Sc3NO3 (#11) by r2SCAN+D3(BJ)-ATM -> theoretical energy gap 1.59 eV
(0 0 1) HfBaSe3 surface (#63), d_slab = 13.0 Å by DFT-HSE06 -> theoretical energy gap 1.48 eV
(0 0 1) Mo2V7 surface (#12), d_slab = 8.5 Å by AM05 -> theoretical energy gap 0.00 eV
(0001) InZn3Ag3 surface (#176), d_slab = 9.3 Å by HSE12s -> theoretical energy gap 0.00 eV
SnIn2AgAu2 (#115) by DFT (LDA) -> theoretical energy gap 0.00 eV
Sc4FeAl3 (P4/mmm), (110) surface, 11.3 Å film by DFT-HSE06 -> theoretical energy gap 0.00 eV
SbAsTe3 (#12) by rVV10 -> theoretical energy gap 0.15 eV
Hf2ScCaN4 (#74) by DFT-HSE06 -> theoretical energy gap 0.00 eV
(11-20) AlTaTiN surface (#187), d_slab = 6.0 Å by HSE12s+SOC -> theoretical energy gap 0.00 eV
ZrNb2C2 (Immm), (100) surface, 8.1 Å film by DFT-r2SCAN -> theoretical energy gap 0.00 eV
α-OsP4 by DFT-PBEsol -> theoretical energy gap 0.53 eV; vs experimental value: band gap 0.4 eV (r, CdP4 type, powder, 300 to 500 K, thermal gap, twice the resistivity activation energy, resistivity vs temperature)
(0 1 0) Sr5N2S2 surface (#12), d_slab = 9.7 Å by optB88-vdW -> theoretical energy gap 0.66 eV
ordered GeS0.25Se0.75 (#36), isolated sheet, number of layers: 1 by r2SCAN+rVV10 (remark: doubtful: it relaxed to a cell whose proportions differ from the given one's by over 8%) -> theoretical energy gap 1.65 eV; vs experimental value: GeS0.25Se0.75 (alloy, Pnma): band gap 1.27 eV (nanostructure, diffuse reflectance)
Ba3Hf2ZrP6 (C2/m) by DFT-HSE06 -> theoretical energy gap 0.00 eV
(0 0 1) Zn2Cu2Au2Pd surface (#12), d_slab = 6.3 Å by DFT-PBEsol -> theoretical energy gap 0.00 eV
(11-20) Ga3InPAs3 surface (#160), d_slab = 6.1 Å by DFT-HSE06 -> theoretical energy gap 0.93 eV